r²SCAN0 run on SrMg2N2 [P-3m1], +2% biaxial strain in the (0001) plane finished: volume = 14.5 Å³/atom
DFT-PBEsol run on cubic CuWTa₂ [No. 225] (remark: without LO-TO splitting) finished: highest zone-center phonon = 186 cm-1
DFT-PBEsol run on tetragonal ZnNi₆W [No. 123], +1% (001) biaxial strain finished: volume = 11.3 Å³/atom
DFT (LDA) run on tetragonal AgH₄WNS₄ [No. 82] finished: volume = 15.3 Å³/atom
MACE-MPA-0 (machine-learned potential) run on monoclinic Y₄MgSe₇ [No. 8] finished: shear modulus (Hill average) = 29.70 GPa, Young's modulus (Hill average) = 76.18 GPa, Poisson's ratio (Hill average) = 0.283, longitudinal speed of sound in a polycrystal = 4.395 km/s, transverse speed of sound in a polycrystal = 2.419 km/s, elastic Debye temperature = 272.9 K
PET-OMat-S (machine-learned potential) run on SiGeN2O [P1], -0.75% biaxial strain in the (001) plane (remark: without LO-TO splitting) finished: highest zone-center phonon = 921 cm-1
DFT (r2SCAN) run on rhombohedral LuLaS₂ [No. 166] (remark: without LO-TO splitting) finished: highest zone-center phonon = 293 cm-1
DFT-PBEsol run on monoclinic KCsO₂Cl [No. 8] finished: formation energy = -1.27 eV/atom
DFT (LDA) run on HfTaCu [P4/mmm] finished: volume = 16.5 Å³/atom
DFT (r2SCAN) run on IrAl3 [P2/c] finished: computed band gap = 0.00 eV
DFT-PBEsol run on monoclinic ordered Si₀.₅Ge₀.₅ [No. 4], under uniaxial strain of -2% in the [100] direction (remark: without LO-TO splitting) finished: highest zone-center phonon = 480 cm-1 [experiment: Si0.5Ge0.5 (diamond-type random alloy, Fd-3m): highest zone-centre phonon = 490 cm⁻¹ (film, 300 K, Raman scattering)]
PBE0 run on rhombohedral ordered Sc₀.₅Al₀.₅N [No. 160], at a pressure of 6 GPa finished: computed smallest direct gap = 5.138 eV
DFT (r2SCAN) run on Na3LiO2 [P-4m2] finished: formation energy = -1.48 eV/atom
DFT-PBEsol run on monoclinic ZnAg₂SiS₂Te₂ [No. 5] (remark: without LO-TO splitting) finished: highest zone-center phonon = 476 cm-1
hybrid DFT (HSE06) run on Ca3Ag2Zn2P4 [P-3m1] finished: bulk modulus = 68 GPa
PET-OMAD-S (machine-learned potential) run on cubic TaHf [No. 227] (remark: without LO-TO splitting) finished: highest zone-center phonon = 141 cm-1
DFT-PBEsol run on In3AlN2Sb2 [Pm] finished: formation energy = -0.15 eV/atom
DFT (r2SCAN) run on orthorhombic ordered In₀.₂₅Al₀.₇₅P [No. 38] finished: volume = 21.7 Å³/atom
DFT-PBEsol run on hexagonal Al₃CoNb₃Si₂ [No. 189] finished: elastic constant C33 = 250.8 GPa, elastic constant C44 = 127.6 GPa, Poisson's ratio (Hill average) = 0.292, longitudinal speed of sound in a polycrystal = 6.972 km/s, transverse speed of sound in a polycrystal = 3.782 km/s, elastic Debye temperature = 515.7 K
r²SCAN+rVV10 run on Cu2Sb-type manganese aluminum germanide [No. 129], -1% (110) biaxial strain finished: density of states within about 0.2 eV of the Fermi level = 0.314 states/eV per atom, spin polarisation near the Fermi level = 44.88 %, largest spin moment on one atom = 2.530 μB, energy relative to the unstrained cell = 2.918 meV/atom, mean in-plane stress, positive in tension = -3.193 GPa [experiment: unstrained MnAlGe (P4/nmm): ordered moment = 1.4 μB (powder, for Mn, neutron diffraction)]
DFT (r2SCAN) run on tetragonal RhBaSi₃ [No. 107] finished: density = 5.561 g/cm³, mean distance to the nearest neighbour = 2.625 Å, lattice constant a = 4.355 Å, lattice constant c = 10.22 Å, mean distance from the Rh site to its 5 nearest neighbours = 2.458 Å
GW (G0W0@PBE) run on vacancy-ordered double perovskite caesium hexachloroplatinate finished: computed band gap = 4.35 eV [experiment: optical gap = 2.16 eV (powder)]
DFT (r2SCAN) run on cubic IrTaSi [No. 216], -2.25% (001) biaxial strain finished: computed band gap = 0.85 eV
DFT (r2SCAN) run on orthorhombic AlTa₂ [No. 63] finished: density of states within about 0.2 eV of the Fermi level = 0.593 states/eV per atom, Drude plasma energy (mean over directions) = 4.066 eV, resistivity times mean free path, ρλ (mean over directions) = 13.82 10⁻¹⁶ Ω m²
DFT (r2SCAN) run on LuBiO3 [R-3] finished: lowest optical phonon at the zone centre (negative if imaginary) = 97.96 cm⁻¹, mean electronic relative permittivity = 5.065, long-wavelength refractive index (mean over directions) = 2.251, birefringence (extraordinary less ordinary index) = -0.060
MACE-MPA-0 (machine-learned potential) run on tetragonal barium metaniobate [No. 123] finished: formation energy = -2.87 eV/atom
r²SCAN+SOC run on Er2O2S [P-3m1] finished: largest spin moment on one atom = 2.833 μB, largest orbital moment on one atom, in size = 2.639 μB
DFT-PBEsol run on hexagonal Au₂Nb [No. 191] finished: volume = 16.8 Å³/atom [experiment: volume = 16.89 Å³/atom (diffraction)]
hybrid DFT (HSE06) run on tetragonal ordered Si₀.₅Ge₀.₁Sn₀.₄ [No. 119], at a pressure of 8 GPa finished: computed smallest direct gap = 0.688 eV
r²SCAN+D3(BJ)-ATM run on monoclinic ordered HfS₁.₅Se₀.₅ [No. 12] finished: volume = 23.9 Å³/atom
vdW-DF-cx run on Pb2Zn4S5Se [R3m] finished: formation energy = -0.64 eV/atom
PET-OMat-S (machine-learned potential) run on tetragonal SnGa₄Sb₂Te [No. 121], at a pressure of 8 GPa (remark: without LO-TO splitting) finished: highest zone-center phonon = 264 cm-1